δ-aluminum oxyhydroxide in Pmn21 | PBE+D3 | volume per atom: 7.1 A^3/atom [expt.: volume = 7.05 Å³/atom (diffraction)]
V4Se8SI4 in P4/nmm | r²SCAN+rVV10 | volume per atom: 29.2 A^3/atom
Na2ZnS2 in Ibam | DFT (PBE) | volume per atom: 21.6 A^3/atom
MnS in P-3m1 | DFT (PBE) | volume per atom: 23.4 A^3/atom [expt.: MnS (F-43m): volume = 21.95 Å³/atom (diffraction)]
Ba7Al10 in R-3m | r2SCAN meta-GGA | volume per atom: 30.8 A^3/atom
C4HNBr3 in P-1 | r²SCAN+D4 | volume per atom: 19.8 A^3/atom
Na2CuN in C2/c | HSE06 hybrid DFT | volume per atom: 15.2 A^3/atom
RbZn4As3 in R-3m | DFT (PBE) | volume per atom: 23.4 A^3/atom [expt.: RbZn4As3 (P4/mmm): volume = 22.52 Å³/atom (200 K, diffraction)]
α-NaAlO2 in R-3m | PBE0 | volume per atom: 9.4 A^3/atom
Sr2MnTeO6 in P21/c | r2SCAN meta-GGA | volume per atom: 12.9 A^3/atom
Fe4SiO5(PO4)F in I-4m2 | r²SCAN+U | volume per atom: 11.6 A^3/atom
KBe4P3 in P4/mmm | r²SCAN+rVV10 | volume per atom: 15.5 A^3/atom
Sr2CoO2Cl2 in I4/mmm | r²SCAN+U+rVV10 | volume per atom: 17.6 A^3/atom
Zr2TiNi9 in R-3m | r2SCAN meta-GGA | volume per atom: 12.3 A^3/atom
KPdF4 in P21/c | r2SCAN meta-GGA | volume per atom: 14.9 A^3/atom
Rb2MgHgF6 in R-3m | r2SCAN meta-GGA | volume per atom: 16.8 A^3/atom
LuPt in Pm-3m | r2SCAN meta-GGA | volume per atom: 19.7 A^3/atom
Cs2Ag2CrS4 in Fddd | r²SCAN+rVV10 | volume per atom: 28.1 A^3/atom
MnTa2O6 (manganese tantalate) in Pbcn | r²SCAN+U | volume per atom: 11.8 A^3/atom [expt.: volume = 11.71 Å³/atom (diffraction)]
Ba2TiO4 in Fddd | r2SCAN meta-GGA | volume per atom: 18.9 A^3/atom [expt.: Ba2TiO4 (P21/c): volume = 17.61 Å³/atom (diffraction)]
pavonite (AgBi3S5) | r²SCAN+rVV10 | volume per atom: 24.4 A^3/atom [expt.: volume = 24.46 Å³/atom (diffraction)]
CaSi2 (calcium disilicide) in P63/mmc | r2SCAN meta-GGA | volume per atom: 21.1 A^3/atom [expt.: CaSi2 (P-3m1): volume = 22.25 Å³/atom (diffraction)]
anticotunnite sodium sulfide | r2SCAN meta-GGA | volume per atom: 21.1 A^3/atom [expt.: Na2S (Fm-3m): volume = 23.39 Å³/atom (diffraction)]
Mg2BN2Br in C2/m | r2SCAN meta-GGA | volume per atom: 17.4 A^3/atom
NaZnSb (sodium zinc antimonide) in P4/nmm | r²SCAN+rVV10 | volume per atom: 23.8 A^3/atom [expt.: volume = 24.61 Å³/atom (diffraction)]
Li5GeN3 in Imm2 | DFT (PBEsol) | volume per atom: 9.0 A^3/atom
Sc2RhIn8 in P4/mmm | r2SCAN meta-GGA | volume per atom: 22.1 A^3/atom
Co3FeGaSe6 in P63 | r2SCAN meta-GGA | volume per atom: 22.9 A^3/atom
Ac4BiO4Br in Cmmm | r²SCANh | volume per atom: 24.8 A^3/atom
GdZnGa in P63mc | r2SCAN meta-GGA | volume per atom: 20.4 A^3/atom
Li2MgGeO4 (lithium magnesium germanate) in P2/m | r²SCAN+rVV10 | volume per atom: 8.6 A^3/atom
Li2Ni5Ga in I4/mmm | DFT (PBE) | volume per atom: 11.2 A^3/atom